Computed values

GGA-PBE predicts that B3 Nb6 Si1 [Amm2, No. 38] has a total magnetic moment per atom of 0.00 Bohr magnetons per atom.

r²SCAN gives Cs1 Cu1 Se3 Zn2 [Ama2, No. 40] an electron band mass of 0.13 m_e.

HSE gives Hf2 La1 Na1 S6 [C2/m, No. 12] a theoretical smallest valence-to-conduction band separation at the same k-point of 2.98 eV.

r²SCAN predicts that Mg3VO4 [P21/m] has a V/N of 9.4 Å3/atom.

r²SCAN+rVV10 predicts that BiBeCl5 [C2/m] has a crystal density of 3.41 g cm⁻³, an E$_{hull}$ (compound itself excluded from the hull) of 60 meV per atom and a cohesive energy per atom of 3.22 eV/atom.

GGA-PBE predicts that Nb2MoB8 [C2/m] has a modulus of rigidity (G) of 228 GPa and a Young modulus of 531 GPa.

r²SCAN+rVV10 predicts that Br1 In1 Te2 Zn1 [I$\bar{4}$2d, No. 122] has a total magnetic moment per atom of 0.00 Bohr magnetons per atom.

a Pourbaix diagram (r²SCAN+rVV10, with tabulated energies of ions and oxides) predicts that Hg3 Se1 Te2 [Cc, No. 9] has a highest atomic fraction in aqueous or gaseous species (excluding O and H atoms) at pH 1 over the potential range −0.7 to 0.7 V of 67 %, a volume of oxygen-bearing solid products relative to the original volume at the maximum Pourbaix decomposition energy (pH 1, −0.7 to 0.7 V) of 0.0 and a highest energy above the Pourbaix hull at pH 1 for potentials from −0.7 to 0.7 V of 0.38 eV/atom.

the filling of voids (a learned potential's choice of filling) predicts that CrB-type SrGe (element: F) has an incorporated F content x (atoms/f.u.) of 1.

GGA-PBE gives Gd4Mg3Au9 [Pm-3m] a total magnetic moment per atom of 0.92 Bohr magnetons per atom.

r²SCAN+U gives O3 Si1 V1 [R3c, No. 161] a formation energy of -2.44 eV/atom.

r²SCAN gives Co8 P1 [I4/mmm, No. 139] a V/N of 10.7 Å3/atom.